RbY<sub>2</sub>TlSe<sub>4</sub> (P-6m2), (11-20) in-plane biaxial strain of +2%
functional: HSE
lattice constant a: 4.238 Å
lattice constant c: 16.06 Å
density: 5.293 g/cm³
mean distance to the nearest neighbour: 3.022 Å
shortest distance from Se to its first shell of neighbours: 2.884 Å
longest distance from Se to its first shell of neighbours: 2.916 Å

vanadium monoxide (VO) (I-4m2)
functional: r²SCAN
remark: doubtful
lattice constant a: 3.106 Å
lattice constant c: 4.863 Å

Fe<sub>2</sub>Co<sub>9</sub>Pd (P3m1), uniaxially strained by +2% along [0001]
functional: GGA-PBEsol
lattice constant a: 2.489 Å
lattice constant c: 24.74 Å
density: 9.366 g/cm³
mean distance to the nearest neighbour: 2.455 Å
shortest distance from Pd to its first shell of neighbours: 2.489 Å
longest distance from Pd to its first shell of neighbours: 2.694 Å

PdPt<sub>4</sub> (C2/m)
functional: r²SCAN
lattice constant a: 9.246 Å
lattice constant b: 2.780 Å
lattice constant c: 6.817 Å
density: 19.32 g/cm³
mean distance to the nearest neighbour: 2.761 Å
β of the conventional cell: 119.6 °

VCu2 (Cmcm)
functional: r²SCAN
lattice constant a: 7.604 Å
lattice constant b: 4.560 Å
lattice constant c: 4.198 Å
density: 8.124 g/cm³
mean distance to the nearest neighbour: 2.506 Å

F (P21/c)
functional: rev-vdW-DF2
remark: doubtful
lattice constant a: 3.747 Å
lattice constant b: 3.271 Å
lattice constant c: 5.782 Å
density: 2.072 g/cm³
mean distance to the nearest neighbour: 1.423 Å
experiment: F2 (solid): density 1.9 g/cm³

Hf<sub>4</sub>N (Cmce)
functional: r²SCAN
lattice constant a: 6.368 Å
lattice constant b: 11.24 Å
lattice constant c: 5.142 Å
density: 13.13 g/cm³
mean distance to the nearest neighbour: 2.217 Å
shortest distance from N to its first shell of neighbours: 2.212 Å

CsAuSe<sub>2</sub> (P4/mbm), under 0.5 GPa pressure
functional: HSE
lattice constant a: 8.349 Å
lattice constant c: 3.744 Å
density: 6.207 g/cm³
mean distance to the nearest neighbour: 2.795 Å
shortest distance from Au to its first shell of neighbours: 2.481 Å
longest distance from Au to its first shell of neighbours: 2.481 Å

HfZrMo4O16 (C2), at 20 GPa
functional: r²SCAN
lattice constant a: 11.34 Å
lattice constant b: 7.200 Å
lattice constant c: 7.135 Å
density: 6.161 g/cm³
mean distance to the nearest neighbour: 1.804 Å
shortest distance from Hf to its first shell of neighbours: 2.053 Å

NbW<sub>2</sub>S<sub>2</sub>Se<sub>4</sub> (P3m1)
functional: r²SCAN+D3(BJ)
lattice constant a: 3.311 Å
lattice constant c: 19.57 Å
density: 7.515 g/cm³
mean distance to the nearest neighbour: 2.509 Å

ordered Y<sub>2</sub>Se<sub>0.5</sub>Te<sub>2.5</sub> (C2/m)
functional: r²SCAN
lattice constant a: 18.82 Å
lattice constant b: 4.306 Å
lattice constant c: 8.680 Å
density: 5.218 g/cm³
mean distance to the nearest neighbour: 2.997 Å
β of the conventional cell: 104.0 °

MnPtPdAl (F-43m), under 4 GPa pressure
functional: GGA-PBEsol
lattice constant a: 6.070 Å
density: 11.39 g/cm³
mean distance to the nearest neighbour: 2.629 Å
mean distance from the Al site to its 8 nearest neighbours: 2.629 Å

YCuSTe (P2<sub>1</sub>/c)
functional: HSE
lattice constant a: 6.329 Å
lattice constant b: 7.410 Å
lattice constant c: 7.393 Å
density: 5.989 g/cm³
mean distance to the nearest neighbour: 2.491 Å
β of the conventional cell: 93.41 °

Ti<sub>2</sub>Ir<sub>2</sub>SiGe (P2<sub>1</sub>/m), under 8 GPa pressure
functional: r²SCAN
lattice constant a: 6.183 Å
lattice constant b: 3.845 Å
lattice constant c: 7.239 Å
density: 11.21 g/cm³
mean distance to the nearest neighbour: 2.458 Å
mean distance from the Ir site to its 12 nearest neighbours: 2.724 Å

indium monoselenide (InSe) (I4/mmm), (001) in-plane biaxial strain of -0.5%
functional: r²SCAN
lattice constant a: 4.153 Å
lattice constant c: 11.54 Å
density: 6.466 g/cm³
mean distance to the nearest neighbour: 2.656 Å
shortest distance from Se to its first shell of neighbours: 2.656 Å
longest distance from Se to its first shell of neighbours: 3.404 Å
experiment: unstrained InSe (rhombohedral, R3m): density 5.53 g/cm³

LaSc<sub>3</sub>As<sub>4</sub>Se<sub>4</sub> (Pm), (010) in-plane biaxial strain of +2.25%
functional: HSE
lattice constant a: 7.231 Å
lattice constant b: 3.722 Å
lattice constant c: 9.674 Å
density: 5.673 g/cm³
mean distance to the nearest neighbour: 2.722 Å
shortest distance from Se to its first shell of neighbours: 2.762 Å

C12H16NiO2S8 (P-1)
functional: r²SCAN+D3(BJ)
lattice constant a: 7.602 Å
lattice constant b: 8.013 Å
lattice constant c: 8.758 Å
density: 1.794 g/cm³
mean distance to the nearest neighbour: 1.297 Å
shortest distance from C to its first shell of neighbours: 1.088 Å

rhombohedral phosphorus, uniaxially strained by +0.5% along [1-100]
functional: r²SCAN+D3(BJ)
lattice constant a: 3.450 Å
lattice constant c: 9.039 Å
density: 3.324 g/cm³
mean distance to the nearest neighbour: 2.284 Å
shortest distance from P to its first shell of neighbours: 2.284 Å
longest distance from P to its first shell of neighbours: 2.298 Å
experiment: unstrained P (white, I-43m): density 1.825 g/cm³ (293 K)

TiCo<sub>2</sub>Si<sub>6</sub> (P-3m1), (11-20) in-plane biaxial strain of -1%
functional: r²SCAN
lattice constant a: 3.627 Å
lattice constant c: 10.72 Å
density: 4.501 g/cm³
mean distance to the nearest neighbour: 2.294 Å
shortest distance from Ti to its first shell of neighbours: 2.597 Å
longest distance from Ti to its first shell of neighbours: 2.839 Å

YGeTaO6 (P312), -1% biaxial strain in the (0001) plane
functional: r²SCAN
lattice constant a: 5.053 Å
lattice constant c: 4.917 Å
density: 6.698 g/cm³
mean distance to the nearest neighbour: 1.951 Å
shortest distance from O to its first shell of neighbours: 1.897 Å
longest distance from O to its first shell of neighbours: 1.983 Å

Nb<sub>2</sub>Ni<sub>2</sub>Zn<sub>3</sub> (C2/m), uniaxially strained by -1% along [010]
functional: r²SCAN
lattice constant a: 8.703 Å
lattice constant b: 3.888 Å
lattice constant c: 6.221 Å
density: 8.476 g/cm³
mean distance to the nearest neighbour: 2.446 Å
shortest distance from Ni to its first shell of neighbours: 2.412 Å

Ir2Co7Ni (P3m1), at 20 GPa
functional: GGA-PBEsol
lattice constant a: 2.511 Å
lattice constant c: 19.48 Å
density: 13.35 g/cm³
mean distance to the nearest neighbour: 2.389 Å

ordered Hf<sub>0.25</sub>Zr<sub>0.75</sub>N (C2/m), uniaxially strained by -1.5% along [100]
functional: r²SCAN
lattice constant a: 10.56 Å
lattice constant b: 3.243 Å
lattice constant c: 5.622 Å
density: 8.900 g/cm³
mean distance to the nearest neighbour: 2.252 Å
shortest distance from N to its first shell of neighbours: 2.232 Å

AuSn<sub>4</sub>Sb (R-3m)
functional: r²SCAN
lattice constant a: 4.332 Å
lattice constant c: 31.19 Å
density: 7.799 g/cm³
mean distance to the nearest neighbour: 2.945 Å

chlorosilane (SiH<sub>3</sub>Cl) (Cmc2<sub>1</sub>), under 1 GPa pressure
functional: HSE06+D3
lattice constant a: 6.823 Å
lattice constant b: 5.385 Å
lattice constant c: 8.132 Å
density: 1.480 g/cm³
mean distance to the nearest neighbour: 1.591 Å
mean distance from the Si site to its 3 nearest neighbours: 1.471 Å

Cu2HgGeSe3Te (Cm), +3.6% uniaxial strain along [010]
functional: r²SCAN
lattice constant a: 8.369 Å
lattice constant b: 8.627 Å
lattice constant c: 6.869 Å
density: 6.394 g/cm³
mean distance to the nearest neighbour: 2.477 Å
shortest distance from Cu to its first shell of neighbours: 2.421 Å

orthorhombic MnAl<sub>6</sub>, uniaxially strained by -2.4% along [010]
functional: r²SCAN
lattice constant a: 7.496 Å
lattice constant b: 6.251 Å
lattice constant c: 8.824 Å
density: 3.483 g/cm³
mean distance to the nearest neighbour: 2.465 Å
shortest distance from Mn to its first shell of neighbours: 2.389 Å
experiment: MnAl6 (Cmcm): a = 7.552, b = 6.498, c = 8.87 Å (on the paper's own axes); unstrained MnAl6 (Cmcm): density 3.3065 g/cm³ (single crystal, contains slight Zn, Zn0.03Mn0.96Al6, X-ray density)

Sc2SeTe2 (R-3m), +0.8% biaxial strain in the (0001) plane
functional: r²SCAN+rVV10
lattice constant a: 4.027 Å
lattice constant c: 29.66 Å
density: 5.071 g/cm³
mean distance to the nearest neighbour: 2.833 Å
shortest distance from Sc to its first shell of neighbours: 2.822 Å
longest distance from Sc to its first shell of neighbours: 2.877 Å

8H-ZnS (P63mc), -1.2% biaxial strain in the (11-20) plane
functional: HSE
lattice constant a: 3.809 Å
lattice constant c: 24.76 Å
density: 4.116 g/cm³
mean distance to the nearest neighbour: 2.333 Å
shortest distance from Zn to its first shell of neighbours: 2.333 Å
longest distance from Zn to its first shell of neighbours: 2.342 Å
experiment: unstrained ZnS (8H, P63mc): a = 3.82, c = 24.96 Å; unstrained ZnS (wurtzite, P63mc): density 4.0859 g/cm³ (298 K, X-ray diffraction)

Ta<sub>7</sub>Ni (I4/mmm)
functional: r²SCAN
lattice constant a: 4.561 Å
lattice constant c: 13.21 Å
density: 16.02 g/cm³
mean distance to the nearest neighbour: 2.795 Å

MnFe<sub>7</sub> (Im-3m)
functional: GGA-PBEsol
lattice constant a: 5.568 Å
density: 8.580 g/cm³
mean distance to the nearest neighbour: 2.411 Å

Cr<sub>8</sub>Ir (I4/mmm), uniaxially strained by -3% along [001]
functional: r²SCAN
lattice constant a: 8.656 Å
lattice constant c: 2.757 Å
density: 9.777 g/cm³
mean distance to the nearest neighbour: 2.381 Å
shortest distance from Ir to its first shell of neighbours: 2.555 Å
longest distance from Ir to its first shell of neighbours: 2.907 Å